Simulation summary

NaAlNb(PO₄)₃ in R3c, No. 161
functional: r2SCAN
magnitude of the Al quadrupole coupling constant: 0.223 MHz
highest-frequency Al NQR line: 0.067 MHz
niobium electric field gradient (Vzz): 0.63 ×10²¹ V/m²
EFG asymmetry parameter η at the Nb site: 0.00
magnitude of the Nb quadrupole coupling constant: 4.89 MHz
highest-frequency Nb NQR line: 0.814 MHz

RbEuAsS₃ in P2₁/c, No. 14
functional: r²SCAN+rVV10
atomic volume: 26.2 A^3/atom
experiment: volume 26.42 Å³/atom (100 K, diffraction)

Mg4RhPtGe2 in P-6m2
functional: r2SCAN
mean Mg Bader volume: 6.5 Å³
mean Rh Bader volume: 33.9 Å³
mean Pt Bader volume: 34.8 Å³
mean Ge Bader volume: 22.4 Å³

Mg-Ti-Cu-In compound MgTiCuIn in P4mm, No. 99
functional: r2SCAN
net magnetic moment μ: 0.25 μB/atom